Simulation summary

Calculations on AgCo2Ni (space group P4mm, No. 99) with WC yield a density of states within about 0.2 eV of the Fermi level of 1.047 states/eV per atom, a mean Fermi velocity of 2.851 10⁵ m/s, a spin polarisation near the Fermi level of -65.94 % and a largest spin moment on one atom of 1.727 μB.
Calculations on a two-dimensional crystal of Pb2SSe with DFT-HSE06 yield a theoretical band gap of 1.8 eV.
With SCAN, we obtain for NaIO2F2 (space group Cmcm, No. 63) a theoretical smallest direct gap of 4.705 eV.
With DFT-PBEsol, we obtain for CSi5N8 (space group I-4) (-0.5% uniaxial strain along [001]) an energy relative to the unstrained cell of 0.201 meV/atom and a uniaxial stress, positive in tension of -1.398 GPa.
With HSE06@PBE, we obtain for Sn5Ge3O8 (space group Cm, No. 8) a theoretical smallest direct gap of 2.458 eV.
Calculations on SnTiO2 (space group R-3m, No. 166) with DFT-PBEsol yield a density of 4.957 g/cm³, a mean distance to the nearest neighbour of 2.238 Å, a lattice constant a of 3.005 Å, a lattice constant c of 25.52 Å and a mean distance from the O site to its 3 nearest neighbours of 1.983 Å.
Calculations on ScTa (space group P4/mmm, No. 123) with SCAN yield a theoretical band gap of 0.0 eV.
Calculations on Tl6SiGeF14 (space group Cmmm, No. 65) (under 1.5 GPa) with HSE06@PBE yield a theoretical band gap of 4.6 eV.
Calculations on NaNbSe2 (space group P63/mmc) with DFT-PBE yield a volume of 21 Å³ per atom. As measured, NaNbSe2 (P63/mmc) has a volume of 20.10 Å³/atom (diffraction).
Calculations on a two-dimensional crystal of gallium trichloride (GaCl3) with DFT-HSE06 yield an electron affinity of 3.7 eV.
With HSE06@PBE, we obtain for Hf3ZrO8 (space group P-4m2, No. 115) a theoretical smallest direct gap of 6.481 eV.
Calculations on rock salt potassium iodide with DFT-r2SCAN yield a hole mass (harmonic mean over directions) of 1.106 m_e and a melting point of 864.9 K. Experiment gives it a melting point of 681 °C, or 954 K (NaCl structure).
With DFT-PBEsol, we obtain for In3GaSb4 (space group P-43m, No. 215) an elastic constant C11 of 64.21 GPa and an elastic constant C12 of 34.83 GPa.
Calculations on MgCdZn2O4 (space group P3m1, No. 156) with PBE+D3(BJ) yield a hole mass (harmonic mean over directions) of 0.597 m_e.
Calculations on α-magnesium bismuthide with PET-MAD-S 1.6 (machine-learned potential) (remark: without LO-TO splitting) yield a highest zone-center phonon of 230 cm⁻¹.
Calculations on B19 WIr (space group Pmma, No. 51) with DFT (LDA) yield a density of states within about 0.2 eV of the Fermi level of 0.611 states/eV per atom and a mean Fermi velocity of 5.902 10⁵ m/s.
Calculations on Ge9Si (space group R3m, No. 160) (sheared by +2.25% between the [1-100] and [0001] axes) with DFT (LDA) yield a mean distance to the nearest neighbour of 2.417 Å, a shortest distance from Ge to its first shell of neighbours of 2.386 Å and a longest distance from Ge to its first shell of neighbours of 2.442 Å.
With DFT-r2SCAN, we obtain for Nb2S3Se (space group P3m1, No. 156) a density of states within about 0.2 eV of the Fermi level of 0.853 states/eV per atom.
Calculations on SiCO4 (space group Cc) with DFT-PBEsol yield a lattice constant a of 7.915 Å, a lattice constant b of 4.329 Å, a lattice constant c of 7.981 Å, a density of 2.755 g/cm³, a mean distance to the nearest neighbour of 1.416 Å and a β of the conventional cell of 113.4 °.
With PET-OMAD-S (machine-learned potential), we obtain for TaSi4C5 (space group R3m, No. 160) a formation energy of -0.1 eV per atom.
With rev-vdW-DF2, we obtain for SnGe3Se4 (space group Pm, No. 6) an electron effective mass of 0.23 electron masses.
With PET-MAD-S 1.6 (machine-learned potential), we obtain for W3MoO12 (space group Pmm2, No. 25) ((001) in-plane biaxial strain of +0.75%) an energy relative to the unstrained cell of 1.834 meV/atom and a mean in-plane stress, positive in tension of 2.795 GPa.
With PBE+U, we obtain for RbV3TaO9 (space group Pmn2_1, No. 31) a lattice constant a of 3.884 Å, a lattice constant b of 6.356 Å and a lattice constant c of 15.07 Å.
With PBE+D3(BJ), we obtain for In2Ga2SSe3 (space group P3m1, No. 156) ((0001) biaxial strain, ε∥ = +2%, ε⊥ = 0) a lowest optical phonon at the zone centre (negative if imaginary) of 18.03 cm⁻¹.